{"compound": "NaLaTi2O6", "space_group": "R3", "method": "HSE06", "volume [Å³/atom]": 11.5}
{"compound": "Te", "space_group": "P3121, no. 152", "system": "uniaxial strain ∥ [0001]: -0.5%", "method": "PBEsol+D3", "remark": "doubtful: it relaxed to a cell whose proportions differ from the given one's by over 8%", "volume [Å³/atom]": 30.9, "lab value": "unstrained Te (P3121): volume = 33.94 Å³/atom (diffraction)"}
{"compound": "PbSnS2", "space_group": "R3m, no. 160", "method": "PBEsol", "volume [Å³/atom]": 25.2}
{"compound": "Sb4O2S2TeSe", "space_group": "Cm, no. 8", "system": "uniaxial strain ∥ [010]: +1%", "method": "rVV10", "volume [Å³/atom]": 25.0}
{"compound": "Rh2Ga2Ge", "space_group": "P-3m1, no. 164", "method": "SevenNet-0 (machine-learned potential)", "volume [Å³/atom]": 16.1}
{"compound": "RhNiMgIn", "space_group": "Pmmm, no. 47", "method": "MACE-MPA-0 (machine-learned potential)", "volume [Å³/atom]": 15.6}
{"compound": "BeMg3SeTe3", "space_group": "P3m1, no. 156", "method": "PET-MAD-S 1.6 (machine-learned potential)", "volume [Å³/atom]": 29.0}
{"compound": "IrRhAl2", "space_group": "Cmme, no. 67", "method": "r²SCAN+D3(BJ)", "volume [Å³/atom]": 13.7}
{"compound": "InP", "space_group": "P42/mnm, no. 136", "method": "SevenNet-l3i5 (machine-learned potential)", "volume [Å³/atom]": 28.0, "lab value": "InP (F-43m): volume = 25.27 Å³/atom (diffraction)"}
{"compound": "Ag2SbAlSe4", "space_group": "I-4, no. 82", "method": "HSE06", "volume [Å³/atom]": 28.0}
{"compound": "L12 HfPt3", "space_group": "Pm-3m, no. 221", "method": "PBEsol", "volume [Å³/atom]": 15.8, "lab value": "HfPt3 (P63/mmc): volume = 15.83 Å³/atom (diffraction)"}
{"compound": "L12 Pt3Cd", "method": "PET-MAD-S 1.6 (machine-learned potential)", "volume [Å³/atom]": 16.1}
{"compound": "Al2BP3", "space_group": "P3m1, no. 156", "system": "uniaxial strain ∥ [0001]: +3%", "method": "r²SCAN", "volume [Å³/atom]": 17.9}
{"compound": "Hf2MoAu", "space_group": "Fm-3m, no. 225", "method": "r²SCAN", "volume [Å³/atom]": 18.5}
{"compound": "ordered HgTe0.75Se0.25", "space_group": "Pm, no. 6", "method": "r²SCAN+D3(BJ)", "volume [Å³/atom]": 31.9}
{"compound": "Sr2CaIn2As4", "space_group": "C2/m, no. 12", "method": "CAM-B3LYP", "volume [Å³/atom]": 30.2}